{"formula": "PbTi2SnO6", "sg": "P4/mmm", "xc": "PET-OMat-S (machine-learned potential)", "remark": "without LO-TO splitting", "highest-frequency Γ mode without LO–TO splitting [cm-1]": 674}
{"formula": "Ce2RuAlO6", "sg": "P4/mmm", "xc": "SevenNet-l3i5 (machine-learned potential)", "remark": "without LO-TO splitting", "highest-frequency Γ mode without LO–TO splitting [cm-1]": 680}
{"formula": "Ba2 O6 Ta1 Ti1", "sg": "Fm-3m", "xc": "MACE-MPA-0 (machine-learned potential)", "remark": "without LO-TO splitting", "highest-frequency Γ mode without LO–TO splitting [cm-1]": 625}
{"formula": "Al2 Ba3 In2", "sg": "Immm", "xc": "vdW-DF-C09", "remark": "without LO-TO splitting", "highest-frequency Γ mode without LO–TO splitting [cm-1]": 295}
{"formula": "YSc2Al2N5", "sg": "R3m", "xc": "MACE-MPA-0+D3(BJ) (machine-learned potential)", "remark": "without LO-TO splitting", "highest-frequency Γ mode without LO–TO splitting [cm-1]": 709}
{"formula": "Ba1 Bi2 Pd2", "sg": "P4/mmm", "xc": "rev-vdW-DF2", "remark": "without LO-TO splitting", "highest-frequency Γ mode without LO–TO splitting [cm-1]": 152}
{"formula": "Cd1 S3 Zn2", "sg": "P3m1", "xc": "PBE", "remark": "without LO-TO splitting", "highest-frequency Γ mode without LO–TO splitting [cm-1]": 324}
{"formula": "Al4 P3 Sb1", "sg": "Cm", "xc": "PBEsol", "remark": "without LO-TO splitting", "highest-frequency Γ mode without LO–TO splitting [cm-1]": 432}
{"formula": "ZrSiO₄ (zirconium orthosilicate)", "sg": "F-43m", "xc": "PBE", "remark": "without LO-TO splitting", "highest-frequency Γ mode without LO–TO splitting [cm-1]": 1025, "lab value": "ZrSiO4 (zircon, tetragonal, I41/amd): highest zone-centre phonon = 1008 cm⁻¹ (Raman spectroscopy)"}
{"formula": "Al6 Nb1 W1", "sg": "P4/mmm", "xc": "PET-OMat-S (machine-learned potential)", "remark": "without LO-TO splitting", "highest-frequency Γ mode without LO–TO splitting [cm-1]": 367}
{"formula": "Ag2 Ba1 O2", "sg": "I4₁/amd", "xc": "MACE-MPA-0 (machine-learned potential)", "remark": "without LO-TO splitting", "highest-frequency Γ mode without LO–TO splitting [cm-1]": 493}
{"formula": "K1 Mo2 S6", "sg": "Fd-3m", "xc": "MACE-MPA-0 (machine-learned potential)", "remark": "without LO-TO splitting", "highest-frequency Γ mode without LO–TO splitting [cm-1]": 346}
{"formula": "HfNbAl6", "sg": "C2/m", "xc": "PET-OMat-S (machine-learned potential)", "remark": "without LO-TO splitting", "highest-frequency Γ mode without LO–TO splitting [cm-1]": 341}
{"formula": "MoSeTe", "sg": "P-6m2", "case": "-2% biaxial strain in the (0001) plane", "xc": "rev-vdW-DF2", "remark": "without LO-TO splitting", "highest-frequency Γ mode without LO–TO splitting [cm-1]": 337}
{"formula": "Sr2TiNbO6", "sg": "P4/mmm", "xc": "MACE-MPA-0 (machine-learned potential)", "remark": "without LO-TO splitting", "highest-frequency Γ mode without LO–TO splitting [cm-1]": 643}
{"formula": "Hf1 O6 Pb1 Ti2", "sg": "P4/mmm", "xc": "MACE-MPA-0 (machine-learned potential)", "remark": "doubtful: it relaxed to a cell whose proportions differ from the given one's by over 8%; without LO-TO splitting", "highest-frequency Γ mode without LO–TO splitting [cm-1]": 750}